DFT results

ε-indium monoselenide in P-6m2, B incorporated on the Se sublattice (site 2 of 2), 1 in 16 | DD-RSH-CAM | calculated max. energy gap near EF: 0.578 eV | calculated occupied-unoccupied gap: 0.000 eV | net magnetic moment of the simulation cell (spin only): 1 μ_B | maximum local spin moment: 0.252 μ_B [experiment: undoped InSe (P-6m2): band gap = 1.31 eV (4 K, near-band-edge photoluminescence peak)]
Al2Ga2AsSb3 in Cm | HISS+SOC | calculated max. energy gap near EF: 0.321 eV | calculated occupied-unoccupied gap: 0.321 eV
CrZnScO4 in Imma, neutral antisite Cr on the Sc sublattice, 28-atom cell | r²SCAN+rVV10 | calculated max. energy gap near EF: 2.306 eV | calculated occupied-unoccupied gap: 2.306 eV
Zn2Sr2As3 in C2/m, Hg incorporated on the Zn sublattice (site 1 of 2), 1 in 12 | HSEsol+SOC | calculated max. energy gap near EF: 0.606 eV | calculated occupied-unoccupied gap: 0.606 eV
BiCu2YO2Se2 in P4mm | r²SCAN+D3(BJ) | calculated max. energy gap near EF: 0.899 eV | calculated occupied-unoccupied gap: 0.899 eV
ordered ZnS0.625Te0.375 in P3m1, Cd incorporated on the Zn sublattice (site 6 of 8), 1 in 32 | r2SCAN | calculated max. energy gap near EF: 0.693 eV | calculated occupied-unoccupied gap: 0.693 eV
molybdenum trioxide (MoO3) in P1, neutral Mo monovacancy (site 2 of 4), 32-atom cell | DD-r²SCANH (remark: doubtful) | calculated max. energy gap near EF: 1.762 eV [experiment: undoped MoO3 (orthorhombic alpha-MoO3, Pnma): band gap = 3.2 eV]
ordered PbS0.25Se0.75 in Imm2 | HSE06 | calculated max. energy gap near EF: 0.641 eV | calculated occupied-unoccupied gap: 0.641 eV
B1 magnesium oxide, Nb incorporated on the Mg sublattice, 3.7% Nb | HSE06 | calculated max. energy gap near EF: 4.191 eV | calculated occupied-unoccupied gap: 2.066 eV | net magnetic moment of the simulation cell (spin only): 3 μ_B | maximum local spin moment: 1.682 μ_B [experiment: undoped MgO (Fm-3m): band gap = 7.8 eV (direct)]
HgCd2Te3 in Pmn21, In incorporated on the Cd sublattice (site 1 of 2), 1 in 8 | HSE06 | calculated max. energy gap near EF: 0.459 eV | calculated occupied-unoccupied gap: 0.000 eV
CZTS (Cu2ZnSnS4) in I-4, Pb incorporated on the Zn sublattice, 1 in 4 | DD-RSH-CAM | calculated max. energy gap near EF: 0.944 eV | calculated occupied-unoccupied gap: 0.944 eV
magnesium acetylide (MgC2) in P42/mnm, Br incorporated on the Mg sublattice, 1 in 16 | DD-RSH-CAM | calculated max. energy gap near EF: 2.485 eV | calculated occupied-unoccupied gap: 2.485 eV | net magnetic moment of the simulation cell (spin only): 1 μ_B | maximum local spin moment: 0.344 μ_B